Computed values

Task: estimate the rev-vdW-DF2 result for SiO2 [Cc, #9] (remark: doubtful).
Answer: hole effective mass mh* harmonically averaged over directions 2.532 mₑ

Q: What does DFT (LDA) give for Se [P3121, #152]?
A: The theoretical E_gap is 0.35 eV.
Experiment gives it a band gap of 1.8 eV (hexagonal selenium, quoted experimental value).

Task: estimate the DFT-PBEsol result for BaMnPAs [I4/mmm, #139] (+0.8% biaxial strain in the (110) plane).
Answer: theoretical E_gap 0.00 eV

Q: What does DFT (LDA) give for V3Sb2Se3 [P-62m, #189] (+1.2% uniaxial strain along [0001])?
A: The total magnetic moment per atom is 0.44 μB per atom.

Q: What does rev-vdW-DF2 give for TaWSe4 [P-6m2, #187] (+1.5% biaxial strain in the (0001) plane)?
A: The mean atomic volume is 21.9 A^3/atom.

Task: estimate the PET-OMat-S+D3(BJ) (machine-learned potential) result for Zn5Se4Te [I-4m2, #119].
Answer: formation energy -0.59 eV atom⁻¹

Q: What does DFT-PBE give for GeSi4 [Cm, #8] (-1% biaxial strain in the (100) plane)?
A: The mean atomic volume is 20.8 A^3/atom.

Q: What does DFT-PBEsol give for Fe2Co3PtNi6 [Pm, #6] (-2% biaxial strain in the (010) plane)?
A: The maximum first-shell bond length around cobalt is 2.553 Å and the (010) out-of-plane strain is 2.453 %.

Q: What does r²SCAN+rVV10 give for KFeHf2O6 [Amm2] (remark: not the ground state)?
A: The CBM effective mass is 5.30 mₑ.

Q: What does PBE+U give for Na2CoCrF7 [C2/m, #12]?
A: The theoretical Eg sampled on the k-grid (possibly larger than the full-zone gap, set to 0 when less than 0.1 eV) is 2.92 eV.

Task: estimate the PBE+U result for Li8VO6 [R-3, #148].
Answer: total magnetic moment per atom 0.07 μB per atom

Task: estimate the AM05 result for 2H-CuGaO2 [P63/mmc] (+3% biaxial strain in the (0001) plane).
Answer: theoretical min. direct gap 1.519 eV
Measurements on unstrained CuGaO2 (Pna21) find a band gap of 1.47 eV (powder, diffuse reflectance absorption edge).

Q: What does DFT-r2SCAN give for PbSiC2 [P3m1, #156]?
A: The formation energy is 0.79 eV atom⁻¹.

Task: estimate the DFT-PBE result for La2FeAlO6 [P4/mmm, #123].
Answer: formation energy -2.81 eV atom⁻¹

Task: estimate the DFT-PBEsol result for MgZnO2 [R3m, #160] (remark: doubtful: two programs disagree under PBEsol).
Answer: Δn (ne − no) -0.043

Task: estimate the DFT-PBEsol result for FePt2Ni [Cmmm] (+2% biaxial strain in the (001) plane) (remark: doubtful).
Answer: ΔE vs. the undeformed cell 13.46 meV per atom

Q: What does DFT-HSE06 give for RuBiFe2O6 [R3, #146] (at 3 GPa)?
A: The theoretical E_gap is 0.00 eV.

Q: What does DFT-r2SCAN give for WSbO5 [Pnma, #62] (remark: doubtful: it includes the strain energy of another functional's geometry)?
A: The formation energy is -1.66 eV atom⁻¹.

Task: estimate the optB86b-vdW result for alpha-Mg3Bi2 [P-3m1].
Answer: mean atomic volume 28.1 A^3/atom

Task: estimate the DFT (LDA) result for Sn2GePb2 [Imm2, #44].
Answer: lowest Γ-point phonon frequency excluding acoustic modes (imaginary reported as negative) 22.84 cm-1

Task: estimate the PET-MAD-S 1.6 (machine-learned potential) result for In3GaAsSb3 [Pmm2, #25] (+5.4% shear strain between [100] and [010]).
Answer: ΔE vs. the undeformed cell 4.502 meV per atom and τ_shear 0.843 GPa

Q: What does DFT (LDA) give for TiSi2 [Fm-3m, #225]?
A: The lowest Γ-point phonon frequency excluding acoustic modes (imaginary reported as negative) is 199.4 cm-1.

Task: estimate the TPSS result for GaAl4Sb5 [R3m, #160] (remark: doubtful: it includes the strain energy of another functional's geometry).
Answer: formation energy -0.13 eV atom⁻¹

Task: estimate the MS2 result for K2ScBO4 [F-43m, #216] (remark: doubtful).
Answer: hole effective mass mh* harmonically averaged over directions 1.714 mₑ